When cubic perovskite SrGeO3 is calculated with PBE0, the total (electronic + ionic) dielectric constant is 20.8. As measured, it has a static permittivity of 100 (perovskite, approximate, powder compact, capacitance at 100 kHz, decompressed high-pressure phase, far-IR reflectivity and capacitance).
We ran revPBE on C16 Zr2Ni (I4/mcm) and found that its heat of formation is -0.33 eV per atom. Experimentally, it has a formation enthalpy of -112 kJ/mol (powder, calorimetry).
We ran BLYP on RhSi (P21/c) and found that its heat of formation is -0.56 eV per atom. Measurements on RhSi (P213) find a formation enthalpy of -122.17 kJ/mol.
When cubic perovskite TlMnCl3 (Pm-3m, cubic) is calculated with BEEF-vdW, the orientation-averaged shear modulus G is 14.6 GPa, the aggregate Young's modulus is 37.5 GPa, the ν_iso is 0.284, the elastic tensor component C11 is 47.9 GPa, the elastic tensor component C12 is 19.3 GPa and the elastic tensor component C13 is 19.3 GPa.
When Na6Si3OS8 (P21/c, monoclinic) is calculated with BLYP, the lattice parameter a is 6.983 Å, the b is 14.730 Å, the lattice constant c is 17.983 Å and the crystallographic angle β is 110.20 deg.
We ran PBE+D3 on spinel ZnCr2S4 (remark: D3 may have made this false) and found that its heat of formation is -0.87 eV per atom.
When karrooite (MgTi2O5) (Cmcm) is calculated with r2SCAN, the theoretical E_g^dir is 3.31 eV. Experimentally, it has a band gap of 3.6 eV (298 K).
When Ta4AlC3 MAX phase is calculated with LAK, the volume per atom is 12.9 Å³ per atom. In experiments on it, the volume is 12.64 Å³/atom (293 K, diffraction).
We ran r2SCAN+rVV10 on monoclinic LaVO4 and found that its theoretical E_g^dir is 4.03 eV.
We ran vdW-DF-cx on orthorhombic Ta3N5 (remark: without LO-TO splitting) and found that its highest Γ-point phonon frequency is 885 cm^-1. As measured, Ta3N5 (orthorhombic Ta3N5, Cmcm) has a highest zone-centre phonon of 910 cm⁻¹ (film, 300 K, Raman spectroscopy).
When LiNiPO4 (Pnma) is calculated with RPBE, the spin magnetic moment of Ni is 1.59 μB. Measurements on it find an ordered moment of 2.2 μB (olivine, for Ni).
We ran PBE on SrFe2As2 (I4/mmm) and found that its lattice parameter a is 3.944 Å and its lattice constant c is 12.179 Å. In experiments on it, a = 3.926, c = 12.375 Å (tetragonal ThCr2Si2 type, powder X-ray diffraction).
We ran an optimally tuned hybrid with spin-orbit coupling on Bi3O4Cl (C2/c, monoclinic) (using the r²SCAN-relaxed structure) and found that its theoretical energy band gap is 3.69 eV. In experiments on it, the optical gap is 2.79 eV (at an unstated temperature, on a powder).
When V2AlC MAX phase (P63/mmc, hexagonal) is calculated with r2SCAN-L, the heat of formation is -0.55 eV per atom. When it is measured, the formation enthalpy is -188 kJ/mol (give or take 0.037, at 298 K, from a reaction's equilibrium temperature).
When CaTaO2N (Pmc21) (on the r2SCAN structure) is calculated with B3LYP, the theoretical energy band gap is 3.07 eV. Measurements on CaTaO2N (alloy, Pnma) find a band gap of 2.6 eV.
We ran optB86b-vdW on RbClO3 (R3m, rhombohedral) and found that its heat of formation is -0.87 eV per atom. Measurements on it find a formation enthalpy of -392.4 kJ/mol (298 K).
When pyrophanite (MnTiO3) is calculated with LDA, the spin magnetic moment of Mn is 3.66 μB. Experimentally, MnTiO3 (R-3) has an ordered moment of 4.55 μB (trigonal, for Mn, 4.2 K).
We ran revPBE+D3 on HT-LiCoO2 and found that its volume per atom is 7.9 Å³ per atom. In the lab, it shows a volume of 8.04 Å³/atom (298 K, diffraction).
We ran LDA on C15 HfV2 and found that its speed of sound for longitudinal waves is 4.20 km/s, its transverse sound velocity is 0.957 km/s and its Debye temperature is 131 K. When HfV2 (Fd-3m) is measured, the Debye temperature is 187 K (Laves phase, calorimetric).
We ran BLYP on corundum-type Mg4Ta2O9 (P-3c1) and found that its total (electronic + ionic) dielectric constant is 13.8. As measured, it has a static permittivity of 11.5 (ceramic, microwave frequency).
When 2H-GaS is calculated with rVV10, the elastic tensor component C33 is 44.6 GPa, the elastic tensor component C44 is 10.0 GPa and the elastic tensor component C66 is 38.8 GPa. Experimentally, it has a C33 of 35.8 GPa (β, single crystal, Brillouin scattering), a C44 of 9.96 GPa and a C66 of 44.3 GPa (Brillouin scattering by Polian et al.).
We ran LDA on monoclinic ZnWO4 and found that its elastic tensor component C33 is 313 GPa, its elastic tensor component C44 is 74.7 GPa and its elastic tensor component C66 is 38.9 GPa.
We ran BEEF-vdW on Na2Ti6O13 (C2/m) and found that its volume per atom is 12.6 Å³ per atom. Experimentally, Na2Ti6O13 (C2/m) has a volume of 12.20 Å³/atom (diffraction).
We ran r2SCAN+rVV10 on wurtzite ZnO (P63mc, hexagonal) and found that its lattice parameter a is 3.226 Å and its lattice constant c is 5.194 Å. As measured, it has a = 3.25, c = 5.206 Å.
When TmAu3 (Pmmn, orthorhombic) is calculated with OFR2, the volume per atom is 18.7 Å³ per atom. In the lab, it shows a volume of 18.83 Å³/atom (diffraction).
When Na2Ti2Sb2O (I4/mmm, tetragonal) is calculated with LDA, the net magnetization is 0.00 μ_B/atom.
When IrSb3 (Im-3, cubic) is calculated with OFR2, the volume per atom is 24.9 Å³ per atom. Experiment gives it a volume of 24.76 Å³/atom (diffraction).
We ran r2SCAN+U+rVV10 on CdCl2-type NiI2 (R-3m, rhombohedral) and found that its theoretical E_g^dir is 1.81 eV. In the lab, NiI2 (P-3m1) shows a band gap of 1.65 eV (film, 1 layer, 5 K, scanning tunnelling spectroscopy).
When fluorite UO2 is calculated with B3LYP, the spin magnetic moment of U is 1.72 μB. Experimentally, it has an ordered moment of 1.74 μB (fluorite, for U, 5 K).
We ran PBEsol on KB6 (Pm-3m, cubic) and found that its heat of formation is -0.01 eV per atom.
When Tl2Te3 (Cc) is calculated with MS2, the heat of formation is -0.14 eV per atom. In experiments on Tl2Te3 (C2/c), the formation enthalpy is -90.2 kJ/mol (at 298 K, by electromotive force measurements).
When rock-salt SrSe (Fm-3m) is calculated with vdW-DF-cx, the heat of formation is -2.13 eV per atom. Experimentally, it has a formation enthalpy of -385.8 kJ/mol (298 K).